Computed values

Within hybrid DFT (HSE06), Au2Cd3 (space group P-3m1) is found to have a min. optical phonon freq. at Γ (imag. as negative) of 58.52 cm⁻¹. BaCdO2 (space group P3121) was studied in hybrid DFT (HSE06), where its heat of formation equals -1.82 eV/atom. Within hybrid DFT (HSE06), In₆AlAs₆Sb (space group R3m) is found to have a heat of formation of -0.35 eV/atom. Ba₄AsP₁₁ (space group P1) was studied in DFT (r2SCAN), where its mean atomic volume equals 25.8 Å3/atom. Within DFT (PBEsol), InTaO₄ (space group Cmmm) is found to have a mean atomic volume of 12.4 Å3/atom. When InTaO4 (P2/c) is measured, the volume is 11.98 Å³/atom (diffraction). Within DFT (r2SCAN), Mn₃Si (space group Fm-3m) (-2.4% axial strain in the [001] direction) (remark: doubtful; without LO-TO splitting) is found to have a highest Γ-point phonon frequency of 386 cm⁻¹. Within hybrid DFT (HSE06), CdN6 (space group C2) (+2.4% uniaxial strain along [100]) is found to have a calculated direct gap Eg,dir of 3.621 eV. In₂N (space group R-3m) (at the lattice parameters of Sc₂N) was studied in rVV10, where its electronic DOS in a window of about ±0.2 eV centered on the Fermi energy equals 0.283 states/eV per atom. Within evGW0@r²SCAN, Cs₂SrZnBr₆ (space group Fm-3m) is found to have a calculated direct gap Eg,dir of 5.720 eV. Al2PN (space group P4/mmm) was studied in AM05, where its electronic DOS in a window of about ±0.4 eV centered on the Fermi energy equals 0.176 states/eV per atom and its max. Γ phonon freq. (computed cell) equals 549.6 cm⁻¹. Within DFT (PBEsol), BaAsO3 (space group Fm-3m) is found to have a bulk modulus B0 of 149 GPa. Within hybrid DFT (HSE06), In₃Al₂P₄Sb (space group Imm2) is found to have a heat of formation of -0.39 eV/atom. WHfSi2 (space group P21/m) was studied in PET-OMat-S (machine-learned potential), where its mean atomic volume equals 15.6 Å3/atom. LiCu₂VSe₄ (space group P-42m) was studied in DFT (PBEsol), where its heat of formation equals -0.62 eV/atom. Ta₂P₃ (space group P-6m2) was studied in HISS+SOC, where its calculated band gap Eg equals 0.00 eV. LaRu₂Si₂N (space group I4/mmm) (-1.5% axial strain in the [110] direction) was studied in hybrid DFT (HSE06), where its electronic DOS in a window of about ±0.2 eV centered on the Fermi energy equals 0.146 states/eV per atom, its strain energy equals 2.551 meV per atom and its applied uniaxial stress (σ > 0 for tension) equals -3.356 GPa.